Simulation summary

CdSbI in P2<sub>1</sub>/m; optB88-vdW; energy of formation: -0.49 eV per atom
ZrSe in P4/nmm; DFT (PBEsol); density: 7.203 g/cm³; mean distance to the nearest neighbour: 2.716 Å; lattice constant a: 3.619 Å; lattice constant c: 5.991 Å; mean distance from the Se site to its 6 nearest neighbours: 2.809 Å
VAgZn<sub>2</sub> in P4/mmm; DFT (PBEsol); elastic constant C13: 116.3 GPa; elastic constant C33: 165.7 GPa; elastic constant C44: 79.88 GPa; Drude plasma energy (mean over directions): 4.888 eV; Drude plasma energy (in the basal plane): 5.183 eV; Drude plasma energy (along c): 4.236 eV
MgGeP<sub>2</sub>O<sub>8</sub> in C2/m, +2% axial strain in the [001] direction; HSE06 hybrid DFT; calculated band gap: 5.54 eV
BeAl2Te2Se2 in P1; DFT (PBEsol); energy of formation: -0.58 eV per atom
PdAg in Pmmn; mBEEF; calculated band gap: 0.00 eV
TaPd in P4/mmm; optB88-vdW; energy of formation: -0.29 eV per atom
Sc<sub>4</sub>PTe<sub>4</sub> in C2/m; vdW-DF-cx; calculated band gap: 0.00 eV
In<sub>2</sub>GaN<sub>3</sub> in P-3m1, -1.5% axial strain in the [0001] direction; GW (G0W0@HSE06); calculated smallest direct gap: 1.882 eV
Nb<sub>2</sub>V<sub>3</sub>Al in R-3m; r2SCAN meta-GGA; volume: 15.2 Å³ per atom
CsEuS<sub>2</sub> in P6<sub>3</sub>/mmc; DFT (PBEsol); density: 4.944 g/cm³; mean distance to the nearest neighbour: 2.963 Å; lattice constant a: 4.145 Å; lattice constant c: 15.75 Å; mean distance from the Eu site to its 6 nearest neighbours: 2.801 Å [experiment: a = 4.131 Å]
ordered Sn<sub>2</sub>ZnS<sub>1.5</sub>Se<sub>1.5</sub> in P3m1, lattice fixed to that of Hg<sub>4</sub>Zn<sub>2</sub>S<sub>3</sub>Se<sub>3</sub>; r2SCAN meta-GGA (remark: without LO-TO splitting); top optical phonon: 328 cm⁻¹
Si<sub>3</sub>As<sub>4</sub> in Fd-3m; DFT (PBEsol); volume: 19.7 Å³ per atom
AgZn<sub>3</sub> in I4/mmm, lattice fixed to that of PdZn<sub>3</sub>; N12; density of states within about 0.2 eV of the Fermi level: 0.267 states/eV per atom
Hf<sub>3</sub>NbN<sub>4</sub> in I4/mmm; r2SCAN meta-GGA; volume: 11.4 Å³ per atom
Sr<sub>6</sub>SnS<sub>8</sub> in Fm-3m; DFT (PBEsol); energy of formation: -1.84 eV per atom
Ru<sub>2</sub>PtAl<sub>3</sub> in Cmmm; HSE06 hybrid DFT; volume: 13.4 Å³ per atom
MgCaTe<sub>2</sub> in P4/mmm; DFT-LDA; bulk modulus: 48 GPa
Au3Li in Pm-3m; r2SCAN meta-GGA; density: 15.23 g/cm³; mean distance to the nearest neighbour: 2.846 Å; lattice constant a: 4.025 Å; mean distance from the Li site to its 12 nearest neighbours: 2.846 Å [experiment: a = 3.973 Å (diffraction)]
ordered In<sub>0.75</sub>Ga<sub>0.25</sub>P in Pmm2; HISS; calculated band gap: 2.08 eV [experiment: In0.75Ga0.25P (P63mc): band gap 1.6 eV (nanostructure, 10 K, photoluminescence assigned to band-to-band emission)]
Ti2TaMo3 in P3m1; r2SCAN meta-GGA; density of states within about 0.2 eV of the Fermi level: 1.043 states/eV per atom; Drude plasma energy (mean over directions): 5.033 eV; Drude plasma energy (in the basal plane): 4.901 eV; Drude plasma energy (along c): 5.287 eV; resistivity times mean free path, ρλ (mean over directions): 8.419 10⁻¹⁶ Ω m²; resistivity times mean free path, ρλ (in the basal plane): 8.520 10⁻¹⁶ Ω m²
Co<sub>2</sub>Cu<sub>2</sub>Al in I4/mmm; DFT-LDA; density of states within about 0.2 eV of the Fermi level: 1.111 states/eV per atom; spin polarisation near the Fermi level: -55.23 %; largest spin moment on one atom: 0.517 μB
Cd2Fe3Si in R-3m, +0.8% biaxial strain in the (0001) plane; r2SCAN meta-GGA; net moment: 1.26 μB per atom
In<sub>2</sub>CoNiSb<sub>2</sub> in R3m, (10-10) in-plane biaxial strain of -1%; r2SCAN meta-GGA (remark: without LO-TO splitting); top optical phonon: 205 cm⁻¹